Calculated properties

Within HSE06 hybrid DFT, Ga2MnSe4 (I-42m) is found to have a theoretical band gap of 1.90 eV. In experiments on Ga2MnSe4 (I-4), the band gap is 2.5 eV (single crystal, 298 K, optical absorption edge).

Ca2CrMoO8 (I-4m2) was studied in rMS-RPBEl, where its theoretical band gap equals 2.89 eV.

ordered Cd0.5Hg0.5S (I-42d) was studied in Stillinger-Weber (force field), where its minimum optical phonon frequency ω_min at the Γ point (imaginary modes negative) equals 88.84 cm^-1.

Within AM05, Cd2SSe2Sn (P3m1) (remark: doubtful) is found to have an electron effective mass of 0.66 mₑ.

O4WY (Cmmm) was studied in AM05+U+SOC (remark: doubtful: a missing or small moment may come from starting with too little spin, or none), where its near-Fermi-level density of states (DOS, window half-width ≈ 0.2 eV) equals 0.439 states/eV per atom.

Within HSEsol, N2Zr3 (R-3m) (+2.4% uniaxial strain along [1-100], other dimensions held) is found to have a near-Fermi-level density of states (DOS, window half-width ≈ 0.2 eV) of 0.312 states/eV per atom, an E_strained − E_unstrained of 10.22 meV/atom and a uniaxial stress (+ tensile, − compressive) of 9.355 GPa.

Within DFT (PBEsol), Al2Co3Mo3 (R32) (at 8 GPa) (remark: without LO-TO splitting) is found to have a highest phonon wavenumber at q = 0 (without LO–TO splitting) of 361 cm^-1.

Within rSCAN, PtS3Si (C2/m) (remark: doubtful: it includes the strain energy of another functional's geometry) is found to have a formation energy of -0.64 eV per atom.

Mg3ZnS4 (P4/mmm) was studied in HSE06@PBE, where its theoretical band gap equals 2.02 eV.

Within AM05, CoGaMn2 (F-43m) is found to have a near-Fermi-level density of states (DOS, window half-width ≈ 0.2 eV) of 1.375 states/eV per atom, a Fermi-surface average of vF of 1.730 10⁵ m/s, a spin polarization around the Fermi energy of -38.65 % and a maximum atom-resolved spin moment of 2.850 μ_B.

Al3N2Sb (P3m1) (on the lattice of Al3N2As) was studied in DFT (PBEsol), where its minimum optical phonon frequency ω_min at the Γ point (imaginary modes negative) equals 50.02 cm^-1.

AlTe (Fm-3m) (on the lattice of GaTe) was studied in HSE06 hybrid DFT, where its theoretical band gap equals 0.00 eV.

As4S3O (P1) was studied in rVV10, where its G_VRH equals 12.14 GPa, its Hill Young's modulus EH equals 31.31 GPa, its largest normal-mode wavenumber at the simulation cell's Brillouin-zone center equals 468.9 cm^-1 and its Hill-averaged Poisson ratio equals 0.290.

CoNiO2 (R-3m) was studied in DFT (PBEsol) (remark: without LO-TO splitting), where its highest phonon wavenumber at q = 0 (without LO–TO splitting) equals 724 cm^-1.

As4Au2Ba3Hg2 (P-3m1) was studied in HSE06 hybrid DFT, where its formation energy equals -0.82 eV per atom.

rhombohedral perovskite KNbO3 (+2.4% biaxial strain in the (11-20) plane, other dimensions held) was studied in HSE06 hybrid DFT, where its theoretical smallest direct gap equals 4.837 eV.

Within PET-OMAD-S (machine-learned potential), AlMg2Zn3 (R-3m) (-1.6% biaxial strain in the (0001) plane) is found to have an E_strained − E_unstrained of 3.133 meV/atom and an average in-plane stress (tensile positive) of -1.948 GPa.

MoNb2Pd (P4/mmm) was studied in HISS, where its V/N equals 16.4 Å3/atom.

Within DFT (PBEsol), Cd2MgSe6Zn3 (P1) is found to have an electron effective mass of 0.09 mₑ.

Within rev-vdW-DF2, Ag3Al5 (P2/m) is found to have a near-Fermi-level density of states (DOS, window half-width ≈ 0.2 eV) of 0.317 states/eV per atom.

Within r2SCAN meta-GGA, SiGe3O8 (P-4) is found to have a V/N of 15.6 Å3/atom.

IrTa3 (Pm-3n) (on the lattice of Mo3Ir) was studied in DFT (PBEsol), where its near-Fermi-level density of states (DOS, window half-width ≈ 0.2 eV) equals 0.495 states/eV per atom.

BrCdS2Sb (C2/m) was studied in r2SCAN meta-GGA (remark: without LO-TO splitting), where its highest phonon wavenumber at q = 0 (without LO–TO splitting) equals 325 cm^-1.

Sn2MoS3Te3 (P3m1) was studied in rVV10, where its V/N equals 26.1 Å3/atom.